Computed values

rocksalt RbF / HSE / average volume per atom: 23 Å^3/atom [measured: volume = 22.43 Å³/atom (diffraction)]
chalcopyrite CuInSe2 / r2SCANh / average volume per atom: 24 Å^3/atom [measured: volume = 24.29 Å³/atom (diffraction)]
Heusler Co2MnSi (Fm-3m) / r²SCAN / average volume per atom: 11 Å^3/atom [measured: volume = 11.09 Å³/atom (diffraction)]
Ca10Ge16B6O51 (Pba2) / r2SCAN+rVV10 / average volume per atom: 11 Å^3/atom
BaMn2P2 (I4/mmm) / r2SCANh / average volume per atom: 22 Å^3/atom [measured: volume = 21.29 Å³/atom (diffraction)]
C15 YIr2 (Fd-3m) / optB86b-vdW / average volume per atom: 18 Å^3/atom [measured: volume = 17.58 Å³/atom (diffraction)]
orpiment (As2S3) (P21/c) / PET-OMat (a learned potential that was trained on PBE), at its own relaxed structure and not DFT's / average volume per atom: 30 Å^3/atom [measured: volume = 23.38 Å³/atom (diffraction)]
antifluorite K2Te / PBE0 / average volume per atom: 46 Å^3/atom [measured: volume = 45.15 Å³/atom (diffraction)]